As measured, BN (hexagonal (layered), P63/mmc) has a smallest direct gap of 6.42 eV (film, 300 K, photocurrent excitation spectroscopy). According to HSE06@PBE, BN [Fmm2] (+1.5% biaxial strain in the (010) plane) has a calculated lowest direct bandgap of 5.799 eV.
As measured, CeO2 (Fm-3m) at ambient pressure has a density of 7.13 g/cm³ (298 K). As measured, CeO2 (fluorite, Fm-3m) at ambient pressure has a = 5.41 Å (X-ray diffraction). According to DFT-PBEsol, ceria (CeO2) [Fm-3m] (at 4 GPa) has an a-axis lattice constant of 5.362 Å, a mass per unit volume of 7.414 g/cm³, an average nearest-neighbor distance of 2.322 Å, a minimum first-shell distance around Ce of 2.322 Å, a longest center-to-vertex distance in the Ce coordination polyhedron of 2.322 Å and a volume strain ε$_{V}$ of -1.958 %.
Experimentally, InP (F-43m) has a band gap of 1.35 eV (sphalerite, at Γ). According to B3LYP, zinc-blende InP [F-43m] has a calculated lowest direct bandgap of 1.751 eV.
Measurements on NaMgAs (P4/nmm) find a = 4.417, c = 7.13 Å (diffraction). At the DFT-PBEsol level, NaMgAs [P4/nmm] shows an a-axis lattice constant of 4.378 Å, a cell parameter along the c axis of 7.131 Å, a mass per unit volume of 2.970 g/cm³ and an average nearest-neighbor distance of 2.778 Å.
According to DFT-PBEsol, SiGeO$_{4}$ [Cmmm] has a conduction-band effective mass of 0.34 m0.
According to DFT-PBEsol, Sr$_{2}$TeS [P4/mmm] has a G$_{H}$ of 26.47 GPa, an aggregate Young's modulus Y (VRH) of 65.59 GPa, a highest Γ-point phonon frequency of the simulation cell of 170.6 cm-1, a formation energy referenced to the Fm$\bar{3}$m phases of SrS and SrTe of 101.2 meV/atom, a Poisson's ratio (Hill) of 0.239 and a speed of sound (longitudinal, polycrystalline) of 4.197 km s⁻¹.
Measurements on NaAg2 (Fd-3m) find a band gap of 0 eV (a metal, no gap). At the DFT-PBEsol level, NaAg2 [Fd-3m] shows a calculated E$_{gap}$ of 0.00 eV.
According to DFT (LDA), 3C-Ag (remark: doubtful) has a D(E) averaged from about 0.2 eV below to about 0.2 eV above E$_{F}$ of 0.252 states/eV per atom.
According to DFT (r2SCAN), ZrSiC$_{2}$ [R3m] has a hole effective mass (harmonic mean over directions) of 0.830 m0.
According to PET-OMat-S (machine-learned potential), AlInP$_{2}$ [P$\bar{4}$m2] has a mean atomic volume of 23.4 Å³ per atom.
According to DFT-PBE, Ge$_{2}$SiC [P$\bar{4}$m2] (ε$_{biax}$ = -3% in the (001) plane) has a mean atomic volume of 16.2 Å³ per atom.
According to GFN1-xTB (tight binding), SnSi$_{3}$ [Fmm2] (ε$_{biax}$ = +0.5% in the (001) plane) has a mean atomic volume of 25.6 Å³ per atom.
At the DFT-PBEsol level, Si$_{2}$CSn [Fmm2] shows a mean atomic volume of 18.5 Å³ per atom.
As measured, unstrained Cu (Fm-3m) has a plasma energy of 9.04 eV (unscreened Drude value), a plasma energy of 8.7 eV (Drude fit with constant interband permittivity) and a plasma energy of 9.3 eV (optical constants). According to DFT (r2SCAN), Cu [Fm$\bar{3}$m] (ε$_{biax}$ = +0.8% in the (001) plane) has a D(E) averaged from about 0.2 eV below to about 0.2 eV above E$_{F}$ of 0.285 states/eV per atom, a mean magnitude of the group velocity on the Fermi surface of 11.40 10⁵ m/s, a Drude plasma energy ħω_p averaged over directions of 9.260 eV, an unscreened plasma energy in the basal plane of 9.267 eV, a c-axis Drude plasma frequency of 9.245 eV and a direction-averaged resistivity scaling figure of merit (ρ$_{0λ}$) of 6.594 10⁻¹⁶ Ω m².
At the DFT (r2SCAN) level, L10 NiCu [P4/mmm] shows a formation energy from the elements of 0.08 eV atom⁻¹.
As measured, NbP (I41md) has a C44 of 109 GPa (tetragonal non-centrosymmetric, single crystal, 77 K, ultrasound pulse-echo). At the DFT-PBEsol level, NbP [I4$_{1}$md] shows a single-crystal elastic constant C44 of 113.9 GPa, a Poisson's ratio (Hill) of 0.259, a speed of sound (longitudinal, polycrystalline) of 7.368 km s⁻¹, a transverse acoustic velocity v$_{T}$ in polycrystalline form of 4.205 km s⁻¹ and a Θ$_{D}$ (elastic) of 557.6 K.
According to PET-OMAD-S (machine-learned potential), LuRu [Pm$\bar{3}$m] (remark: without LO-TO splitting) has a highest Γ-point phonon frequency of 149 cm-1.
According to DFT-PBEsol, Li$_{2}$O [Fm$\bar{3}$m] has a lowest zone-center optical phonon frequency (negative if imaginary) of 450.5 cm-1.
According to DFT-PBEsol, antifluorite Li2Se [Fm-3m] (+2% uniaxial strain along [111], other dimensions held) has an average nearest-neighbor distance of 2.587 Å, a minimum first-shell distance around Se of 2.587 Å and a longest center-to-vertex distance in the Se coordination polyhedron of 2.621 Å.
In experiments on CdSe (α (hexagonal), P63mc), the formation enthalpy is -136 kJ/mol (298 K). At the vdW-DF-C09 level, zinc-blende CdSe shows a formation energy from the elements of -0.53 eV atom⁻¹.
In experiments on Be (P63/mmc), the shear modulus is 140 GPa (293 K), the Young's modulus is 289 GPa (I-70A commercial grade), the C11 is 292.3 GPa (hcp, single crystal), the C12 is 27.4 GPa (hexagonal, single crystal, 225 K), the C13 is 14 GPa (hcp, single crystal) and the C33 is 340.4 GPa (hexagonal, single crystal, 225 K). According to PET-OMAD-S (machine-learned potential), Be [P6$_{3}$/mmc] has a G$_{H}$ of 133.7 GPa, an aggregate Young's modulus Y (VRH) of 292.1 GPa, a single-crystal elastic constant C11 of 280.2 GPa, a single-crystal elastic constant C12 of 39.35 GPa, a single-crystal elastic constant C13 of 32.03 GPa and a single-crystal elastic constant C33 of 308.2 GPa.
According to PET-OMat-S (machine-learned potential), B2 IrAl (ε$_{biax}$ = -1.5% in the (001) plane) has a mean atomic volume of 13.6 Å³ per atom.
In the lab, HgTe (F-43m) at ambient pressure shows a volume of 33.50 Å³/atom (diffraction). At the DFT-PBEsol level, zinc-blende HgTe (under an applied pressure of 2 GPa) shows a mean atomic volume of 33.2 Å³ per atom.
At the DFT-PBEsol level, HfZr2NbN4 [I-4m2] shows a room-temperature resistivity of 25.7 micro-ohm cm.